BLYP run on YInSc5N7 (Cm) finished: hole conductivity effective mass (directional harmonic mean) = 0.497 m₀
PBE+D3(BJ) run on monoclinic SnPtS2Se2 (C2/m) (remark: doubtful: the gap is so narrow that the bands may be inverted) finished: hole conductivity effective mass (directional harmonic mean) = 0.357 m₀
r2SCAN+D3(BJ) run on hexagonal GaS (P63mc) finished: hole conductivity effective mass (directional harmonic mean) = 0.484 m₀
PBE+D4 run on Na2Sr6BiSbO12 (R-3) (remark: doubtful) finished: hole conductivity effective mass (directional harmonic mean) = 2.453 m₀
TPSS run on cubic LaBi3Al4O12 (Im-3m) finished: hole conductivity effective mass (directional harmonic mean) = 1.203 m₀
LDA run on In2SeS (R3m) (remark: doubtful: the gap is so narrow that the bands may be inverted) finished: hole conductivity effective mass (directional harmonic mean) = 0.090 m₀
optB88-vdW run on tetragonal SrPbZrHfO6 (I-4) (remark: doubtful) finished: hole conductivity effective mass (directional harmonic mean) = 1.775 m₀
r2SCAN run on tetragonal Pb3O4 (P42/mbc) finished: hole conductivity effective mass (directional harmonic mean) = 1.172 m₀
r2SCAN+D3(BJ)-ATM run on 4H-GaSe finished: hole conductivity effective mass (directional harmonic mean) = 0.333 m₀ [measured: GaSe (P63mc): hole mass = 1.33 m_e (film, 2 layers, in the basal plane, room-temperature ARPES)]
PBEsol run on orthorhombic ZrS2 (Pca21) finished: hole conductivity effective mass (directional harmonic mean) = 0.364 m₀
rev-vdW-DF2 run on rhombohedral GeBi2Te4 (R-3m) finished: hole conductivity effective mass (directional harmonic mean) = 0.084 m₀
PBE run on La2ScInO6 (P21/c) (remark: doubtful) finished: hole conductivity effective mass (directional harmonic mean) = 1.681 m₀